Calculated properties

## Ga2InP3 [Imm2, orthorhombic], (010) surface, 5.9 Å film
DFT-PBEsol results
EA: 5.19 eV

## Ga3InS3Se [P3m1, trigonal], neutral vacancy on the selenium sublattice, 32-atom cell
PBE+D3(BJ)-ATM+SOC results
computed maximum gap around the Fermi energy: 0.371 eV
computed HOMO-LUMO gap: 0.371 eV

## Nb2CN [P-3m1], Ta substituting for Nb, under +2% of biaxial strain in the (0001) plane, 1 in 18
DFT (LDA) results
DOS within ~0.4 eV of EF: 0.424 states/eV per atom

## As2GaIn2Sb [Imm2, orthorhombic]
r2SCAN+D3(BJ) results
computed band-gap energy: 0.16 eV

## Ge4SnC3 [P3m1], neutral Sn vacancy, 32-atom cell
AM05 results
remark: doubtful
DOS within ~0.4 eV of EF: 0.215 states/eV per atom

## AlIn3P2As2 [P1]
DFT-PBE results
ΔEf: -0.31 eV atom⁻¹

## S4SnZr [P2/m, monoclinic], 2D form, 2 layers
r2SCAN+D3(BJ) results
mean distance to the closest neighbouring atom: 2.554 Å
vertical distance between the top and bottom atoms: 8.836 Å
average spacing between adjacent layers: 5.920 Å

## Al5As3GaI3 [Cm, monoclinic]
PBEsol+D3(BJ) results
DOS within ~0.4 eV of EF: 0.208 states/eV per atom

## Al2PAs [R3m], (11-20) surface, 17.8 Å film
DFT (LDA) results
remark: doubtful: it includes the strain energy of another functional's geometry
specific surface energy: 1.02 J m-2

## 3R-CaSi2 [R-3m]
DFT-PBEsol results
cell parameter a: 3.811 Å
lattice parameter c: 15.68 Å
mass per unit volume: 2.430 g/cc
mean distance to the closest neighbouring atom: 2.624 Å
min. internuclear distance: 2.406 Å
lab value: a = 3.825, c = 15.882 Å (3-layer polytype, powder X-ray diffraction); CaSi2 (C12, R-3m): density = 2.5 g/cm³

## LiF [Fm-3m], neutral Li interstitial, 54-atom cell, Li-rich
DFT (LDA) results
remark: doubtful: it includes the strain energy of another functional's geometry
formation energy: 4.76 eV

## Li16N8Nb2O [R-3, rhombohedral], neutral interstitial oxygen, 27-atom cell
DFT-PBEsol results
computed maximum gap around the Fermi energy: 2.809 eV
computed HOMO-LUMO gap: 2.809 eV

## beta-F2Sn [P212121, orthorhombic], (001) surface, 16.5 Å film
DFT-PBE results
IP: 5.52 eV

## AlGaInN3 [P21, monoclinic]
DFT (LDA) results
volume per atom: 12.0 Å3/atom

## Ge4SSnTe4 [Cm, monoclinic], (010) surface, 6.3 Å film
HSE06@PBE results
computed direct gap Eg,dir: 1.026 eV

## CoAl [C2/m], (010) surface, 7.7 Å film
DFT-PBE results
WF: 4.65 eV

## AlAs3GaIn [P3m1, trigonal], (11-20) surface, 8.2 Å film
PBEsol+D3 results
IP: 5.13 eV

## MoTi [Cmmm, orthorhombic], (100) surface, 10.9 Å film
SevenNet-0 (machine-learned potential) results
specific surface energy: 2.44 J m-2

## Sb2S3 [C2/m], sheet, 1 layer
SCAN results
remark: doubtful: it includes the strain energy of another functional's geometry
ΔEf: -0.23 eV atom⁻¹

## MoPt, (100) slab, about 9 Å thick ({0001} on the underlying hexagonal axes), with Ni for the outermost Mo
DFT-PBEsol results
magnetic moment: 0.00 Bohr magnetons per atom

## PbZn [Pm-3m, cubic], (110) surface, 7.8 Å film
MACE-MPA-0 (machine-learned potential) results
specific surface energy: 0.31 J m-2

## Al5As5Ga2Sb2 [R3m, rhombohedral], neutral antisite antimony on the arsenic sublattice (site 5 of 5), 42-atom cell, from the pure elements
PBE+D3(BJ) results
remark: doubtful: it includes the strain energy of another functional's geometry
formation energy: 0.64 eV

## Br5ClCsPdRb [Imm2, orthorhombic]
DFT (LDA) results
remark: doubtful: it includes the strain energy of another functional's geometry
energy of mixing ΔE_mix (reference states: CsRbPdCl6 and CsRbPdBr6, both in space group F-43m): 2.829 meV/atom

## MoP, (10-10) film, about 14 Å thick, with As for the outermost P
BLYP results
WF: 4.23 eV